First-principles data

| crystal | symmetry | method | high-frequency dielectric constant ε_∞ (r2SCAN) | experiment |
|---|---|---|---|---|
| Lu₂CI₂ | R3̄m | r²SCAN | 7.86 | - |
| LiAlO₂ | I4̄2d | r²SCAN | 2.68 | - |
| Rb₂NaGaAs₂ | Ibam | r²SCAN | 6.49 | - |
| ordered InBr₀.₅Cl₀.₅ | Amm2 | r²SCAN | 6.94 | - |
| CsGa₄As₃Se₂ | P4̄m2 | r²SCAN | 8.16 | - |
| LuBiSe₃ | R3m | r²SCAN | 10.05 | - |
| Li₂BeF₄ | Pmn2₁ | r²SCAN | 1.82 | - |
| NaBeP | P-6m2 | r²SCAN | 6.27 | - |
| RbSbTe₂ | R3̄m | r²SCAN | 11.42 | - |
| Cu2O | Pn-3m | r²SCAN | 8.31 | electronic permittivity 6.25 |
| MgZn₂BeTe₄ | I4̄ | r²SCAN | 6.83 | - |
| Rb₂KBiBr₆ | I4/m | r²SCAN | 3.08 | - |
| BaZnF₄ | Cmc2₁ | r²SCAN | 2.41 | - |
| hexagonal Y₂O₂S | P3̄m1 | r²SCAN | 4.72 | - |
| K4ZnAs2 | R-3m | r²SCAN | 4.50 | - |
| CaBe2F6 | P2 | r²SCAN | 1.97 | - |
| ordered Na₂.₅Li₀.₅Sb | Pmmn | r²SCAN | 6.95 | - |
| AlPO4 | I-4 | r²SCAN | 2.07 | AlPO4 (P3221): electronic permittivity 2.32 (in the basal plane, optical value quoted from Weber's handbook) |
| kesterite-type Ag₂ZnGeSe₄ | - | r²SCAN | 8.40 | - |
| KSiBO₄ | C2 | r²SCAN | 2.51 | - |
| Cu₂MgSiTe₄ | I4̄2m | r²SCAN | 9.03 | - |
| Sr₂AsI | R3̄m | r²SCAN | 5.27 | - |
| Ba₂SrHf₂SnO₉ | P3̄m1 | r²SCAN | 4.15 | - |
| Cs₂PdI₄ | P4/mmm | r²SCAN | 3.29 | - |
| Ta₂O₅ | I4₁/amd | r²SCAN | 4.87 | Ta2O5 (phase not stated): electronic permittivity 4.84 (refractive index squared) |
| NO₂ | R3m | r²SCAN | 3.95 | - |
| CsBiP₂S₆ | P2₁ | r²SCAN | 5.41 | - |
| ZnAl₂Se₄ | I4̄ | r²SCAN | 5.64 | - |
| Ba₂BiScO₆ | Fm3̄m | r²SCAN | 4.64 | - |
| Rb₂Zn₃O₄ | C2/c | r²SCAN | 3.59 | - |
| Si₂O₃(OH)₂·2H₂O | Pna2₁ | r²SCAN | 1.98 | - |
| RbNaSiF₆ | F4̄3m | r²SCAN | 1.83 | - |